Simulation summary

Within HSE06, beta-CsBiS2 (P21/c) is found to have a calculated band gap Eg of 2.3 eV. Experimentally, CsBiS2 (P21/c) has a band gap of 1.43 eV (β, CsSbS2 type).
Ti3Co5 (Im-3m) was studied in a learned potential, harmonic, on a structure that the potential relaxed and DFT didn't, where its minimum optical mode frequency at Γ from a machine-learning force field (MLFF, imaginary modes negative) equals 54 1/cm, its ω_max(Γ) (MLIP, no LO-TO splitting) equals 315 1/cm, its MLIP-predicted frequency of the softest cell-doubling mode (negative for an unstable mode) equals 46 1/cm, its MLIP minimum phonon frequency ω_min (negative if imaginary, otherwise 0) equals 0 1/cm, its phonon ω_max (MLIP) equals 328 1/cm and its mean phonon frequency ⟨ω⟩ (MLIP) equals 187 1/cm.
Ni12P7Sc2 (P-6, hexagonal) (compare: mixture) was studied in RPBE, where its V0 (RPBE) equals 12.31 Å³ per atom and its formation energy computed using the RPBE functional equals -0.717 eV per atom. In experiments on it, the volume is 12.03 Å³/atom (diffraction).
Mn2Ni (Pnma, orthorhombic) was studied in PBEsol+DMFT at 600 K with a fixed double counting, where its magnetic-ion PDOS normalized to the total DOS at the poorer DMFT gap edge (0 when the gap is absent or determined by a wide band) equals 0.00 %.
ThZn3 (P63/mmc, hexagonal) was studied in r2SCAN, where its bulk elastic modulus equals 90 GPa.
CLiN (Pnma, orthorhombic) was studied in derived from r²SCAN and from AFQMC on cohesion (with the RPA's size correction), where its cohesive energy density (CED) by auxiliary-field QMC equals 0.291 eV/Å³.
Si3Ti2Zr3 (P63/mcm, hexagonal) was studied in r2SCAN, where its calculated band gap Eg equals 0.0 eV.
Within r2SCAN, AlAsGaP (11-20) (R3m, rhombohedral) is found to have an ionisation energy of 5.6 eV.
Within r²SCAN+D4, C3O6N8 (P21212) is found to have a lattice energy (E_latt) of 111.9 kJ mol⁻¹.
NaO3PbRb (20-1) (C2/c, monoclinic) was studied in r²SCAN+rVV10, where its γ_surf equals 0.7 J m-2.
Within r2SCAN, Sc2Os3Ir (P63/mmc) is found to have a shear modulus G of 78 GPa and a Young's modulus E of 211 GPa.
Within r2SCAN, Al4NiSi2Sr (P4/mmm, tetragonal) is found to have a critical strain at the ideal tensile strength of 3 % and an ideal tensile strength in the [001] direction of 2.98 GPa.
Within r2SCAN, B2Mg3Rh5 (P4/mbm, tetragonal) is found to have a ρ_calc of 7.78 g/cm3, an E_compound − E_competing phases of -34 meV per atom, an atomisation energy per atom of 5.07 eV per atom and a DOS at the Fermi level of 0.29 per eV per atom.
Within r²SCAN+rVV10, Th2OsSn (P21/m) is found to have a shear modulus G of 33 GPa and a Young's modulus E of 88 GPa.
rock-salt GaN (Fm-3m, cubic) was studied in r2SCAN, where its bulk elastic modulus equals 244 GPa. As measured, it has a bulk modulus of 208 GPa (NaCl type, high-pressure phase, equation-of-state fit, high-pressure X-ray diffraction).
Within G0W0 from HSE06, Cl9K2Ta3 (C2/m, monoclinic) is found to have a minimum direct energy gap Eg from HSE06-based G₀W₀ of 3.06 eV and a smallest vertical gap relative to the band gap Eg, both from HSE06-based G₀W₀ of 0.02 eV.